Calculated properties

Compound, Space group, Case, Functional, Remark, Result, measured
TiNb2N3, C2/m, -3.6% biaxial strain in the (001) plane, PBE, -, mean atomic volume 10.0 Å³ per atom, -
NbSn2, "Fddd, #70", +1.2% uniaxial strain along [001], PET-MAD-S 1.6 (machine-learned potential), -, mean atomic volume 22.6 Å³ per atom, unstrained NbSn2 (Fddd): volume 22.12 Å³/atom (diffraction)
AgCl6Cs2Sb double perovskite, -, +5.4% shear strain between [110] and [001], TPSS, -, theoretical minimum direct energy gap 2.376 eV, -
B2 ScCu, Pm-3m, -, PET-OMat-S (machine-learned potential), -, arithmetic mean of the Voigt and Reuss shear moduli 36.69 GPa; aggregate Young's modulus Y (VRH) 96.34 GPa; elastic stiffness constant C11 117.9 GPa; elastic stiffness constant C12 69.85 GPa; elastic stiffness constant C44 48.74 GPa, -
BaO6PbZr2, "Pmm2, #25", -, LDA, -, a 4.141 angstrom; b lattice parameter 8.271 angstrom; cell length c 4.173 angstrom; calculated density 7.239 g/cm³, -
O5SnW, "Pc, #7", -, PBE, -, E_form -1.79 eV/atom, -
MoS2, -, sheet, PBE0@PBE, -, IP 6.44 eV, -
β-N4Si3, -, +1.5% uniaxial strain along [11-20], PBE, -, mean atomic volume 10.7 Å³ per atom, "unstrained N4Si3 (P63/m): volume 10.39 Å³/atom (150 K, diffraction)"
Al2InN6Sc3, "Pmm2, #25", -, vdW-DF2, -, theoretical energy band gap 1.06 eV, -
epsilon-Cu3Sn, Pmmn, +1.2% biaxial strain in the (001) plane, PBE, -, electronic density of states near the Fermi level (within about 0.2 eV) 0.264 states/eV per atom, -
MgO6Zn5, "Cm, #8", -2.4% uniaxial strain along [100], PBE, -, hole eff. mass (directional harmonic avg.) 0.602 m₀; strain energy per atom 2.890 meV per atom; uniaxial tensile stress (negative in compression) -2.884 GPa, -
ZnGeH6, Imma, -, PET-OMat-S (machine-learned potential), -, lowest zone-center optical phonon frequency (negative if imaginary) -331.4 cm^-1, -
wurtzite InSb, -, started as Cmc21, r2SCAN+SOC, doubtful, arithmetic mean of the Voigt and Reuss shear moduli 21.16 GPa; aggregate Young's modulus Y (VRH) 54.58 GPa; elastic stiffness constant C11 74.28 GPa; elastic stiffness constant C12 31.95 GPa; elastic stiffness constant C13 22.17 GPa; elastic stiffness constant C33 88.47 GPa, "InSb (F-43m): shear modulus 22.1 GPa (isotropic average of measured elastic constants); InSb (zincblende, F-43m): Young's modulus 61.9 GPa (isotropic polycrystal average)"
BaCa2PbS, "P4/mmm, #123", -, WC, -, mean atomic volume 33.8 Å³ per atom, -
Ge2SbScTe5, "P3m1, #156", -1% biaxial strain in the (0001) plane, LDA, -, strain energy per atom 1.664 meV per atom; average of the two in-plane principal stresses (tension taken as positive) -0.972 GPa, -
Al2GaSb3, "Cm, #8", -, r2SCAN+rVV10, doubtful: it includes the strain energy of another functional's geometry, E − E(Imm2 ordering) -0.174 meV per atom, -